Q: What does PBEsol give for PbMn2O6 [P-31m] (remark: not the ground state)?
A: The bulk modulus B_0 is 102 GPa.

Task: estimate the PET-OMAD-S (machine-learned potential) result for orthorhombic TiTaMo₂ [Cmcm, no. 63].
Answer: bulk modulus B_0 186 GPa

Q: What does PET-OMat-S (machine-learned potential) give for monoclinic CdHgZnSe₃ [Cm, no. 8]?
A: The bulk modulus B_0 is 46 GPa.

Q: What does PET-OMat-S (machine-learned potential) give for Ti4Rh8NiPd3 [I4/mmm]?
A: The bulk modulus B_0 is 210 GPa.

Q: What does PET-OMat-S (machine-learned potential) give for tetragonal TiAu₃Zn₂ [P4/mmm, no. 123]?
A: The bulk modulus B_0 is 116 GPa.

Task: estimate the PBEsol result for tetragonal WS₂O [P4/mmm, no. 123].
Answer: bulk modulus B_0 137 GPa

Task: estimate the r2SCAN result for triclinic Ca₃Bi₃As₂PSe₂S [P1, no. 1].
Answer: bulk modulus B_0 53 GPa

Q: What does PBEsol give for tetragonal LaPtBN [P4/nmm, no. 129]?
A: The bulk modulus B_0 is 185 GPa.

Task: estimate the PBEsol result for hexagonal ScAuGa [P-62m, no. 189].
Answer: bulk modulus B_0 117 GPa

Q: What does PBEsol give for tetragonal AgZn₂TlS₄ [I-42m, no. 121]?
A: The bulk modulus B_0 is 67 GPa.

Task: estimate the PET-OMat-S (machine-learned potential) result for hexagonal Sr₆AlSb₂ [P-62m, no. 189].
Answer: bulk modulus B_0 27 GPa

Task: estimate the SevenNet-0 (machine-learned potential) result for orthorhombic Zr₃Co₄Ge₄ [Immm, no. 71].
Answer: bulk modulus B_0 151 GPa

Q: What does r2SCAN give for tetragonal Au₄GeO₄ [P4₂/n, no. 86]?
A: The bulk modulus B_0 is 84 GPa.

Q: What does PET-OMAD-S+D3(BJ) (machine-learned potential) give for Al6PAs5 [R3]?
A: The bulk modulus B_0 is 73 GPa.

Q: What does MACE-MPA-0 (machine-learned potential) give for tetragonal Zr₂Ni₂Sb [P4/mbm, no. 127]?
A: The bulk modulus B_0 is 122 GPa.

Task: estimate the PBEsol result for monoclinic Ga₂SeTe₂ [Cc, no. 9].
Answer: bulk modulus B_0 27 GPa
As measured, Ga2SeTe2 (defect zincblende, aperiodic 2D vacancy structures, F-43m) has a bulk modulus of 38 GPa (powder, 300 K, high-pressure X-ray diffraction in diamond anvil cell).

Task: estimate the PET-OMat-S (machine-learned potential) result for Ni3In [I4/mmm].
Answer: bulk modulus B_0 156 GPa

Task: estimate the r2SCAN result for tetragonal KTlSe₂ [I4/mcm, no. 140].
Answer: bulk modulus B_0 22 GPa

Task: estimate the EAM (force field) result for monoclinic Fe₃Co₆Ni₄Pd₂ [Cm, no. 8].
Answer: bulk modulus B_0 158 GPa

Task: estimate the SevenNet-0 (machine-learned potential) result for tetragonal Nb₆MoCr [I4/mmm, no. 139].
Answer: bulk modulus B_0 196 GPa

Q: What does SevenNet-0 (machine-learned potential) give for tetragonal Hf₂SiGeO₈ [I-4m2, no. 119]?
A: The bulk modulus B_0 is 206 GPa.

Q: What does SevenNet-l3i5 (machine-learned potential) give for TlHgInBrCl5 [P1]?
A: The bulk modulus B_0 is 11 GPa.

Q: What does SevenNet-l3i5 (machine-learned potential) give for VCr2Mn [F-43m]?
A: The bulk modulus B_0 is 263 GPa.

Task: estimate the PBEsol result for trigonal Rb₂KTaNb₂O₉ [P3m1, no. 156].
Answer: bulk modulus B_0 125 GPa

Q: What does PET-OMat-S (machine-learned potential) give for tetragonal Hf₂NbCN₂ [I4mm, no. 107]?
A: The bulk modulus B_0 is 257 GPa.

Q: What does PET-OMat-S (machine-learned potential) give for monoclinic Mn₅Fe₂ [C2/c, no. 15]?
A: The bulk modulus B_0 is 153 GPa.

Task: estimate the PET-OMat-S (machine-learned potential) result for cubic W₃Ir [Pm-3n, no. 223].
Answer: bulk modulus B_0 289 GPa

Task: estimate the SevenNet-l3i5+D3(BJ) (machine-learned potential) result for monoclinic In₂AlTe₃ [C2/m, no. 12].
Answer: bulk modulus B_0 22 GPa

Q: What does PBEsol give for monoclinic Ca₈PtIn₂ [C2/m, no. 12]?
A: The bulk modulus B_0 is 30 GPa.

Q: What does SevenNet-0 (machine-learned potential) give for tetragonal PdAsO₄ [I4₁md, no. 109]?
A: The bulk modulus B_0 is 158 GPa.

Q: What does r2SCAN give for W2SiN [P2]?
A: The bulk modulus B_0 is 275 GPa.

Q: What does MACE-MPA-0 (machine-learned potential) give for monoclinic InAu₂SnBi [C2/m, no. 12]?
A: The bulk modulus B_0 is 51 GPa.